First-principles data

Calculations on MnCo5Pt6 in P2/m, #10 with r²SCAN yield an E_form of -0.23 eV/atom.
With r²SCAN, we obtain for LaZn11 in I41/amd, #141 an E_form of -0.27 eV/atom. Experimentally, LaZn11 (I41/amd) has a formation enthalpy of -257 kJ/mol (give or take 0.024, at 298 K, by solution calorimetry in tin).
With r2SCAN+rVV10, we obtain for CaGeBr4 in C2 an E_form of -1.42 eV/atom.
Calculations on K3La2CeSe6 in C2/m, #12 with r2SCAN+rVV10 yield an E_form of -2.07 eV/atom.
Calculations on Sc4PdInGa2 in R-3m, #166 with r²SCAN yield an E_form of -0.66 eV/atom.
Calculations on La3Ag2Au4 in C2/m with r²SCAN yield an E_form of -0.71 eV/atom.
Calculations on CeP2S6 in P42/m, #84 with r2SCAN+rVV10 yield an E_form of -0.90 eV/atom.
With r²SCAN, we obtain for Ba2Pt7In12 in P-6, #174 an E_form of -0.67 eV/atom.
With r²SCAN, we obtain for La2Ni2Ga in Immm an E_form of -0.45 eV/atom.
Calculations on La8Bi5Sb in I-4, #82 with r2SCAN+rVV10 yield an E_form of -1.16 eV/atom.
Calculations on YPd3Zn2 in P63/mmc, #194 with r²SCAN yield an E_form of -0.73 eV/atom.
Calculations on Ca2MgZn4In3 in P-4m2, #115 with r²SCAN yield an E_form of -0.29 eV/atom.
With r²SCAN, we obtain for 4H-Au in P63/mmc an E_form of 0.00 eV/atom.
Calculations on CaCuAu in P-6m2, #187 with r²SCAN yield an E_form of -0.49 eV/atom.
With r2SCAN+rVV10, we obtain for Gd2SbI2 in P-3m1, #164 an E_form of -1.48 eV/atom.
Calculations on Pd8Bi4S in Pmm2, #25 with r²SCAN yield an E_form of -0.20 eV/atom.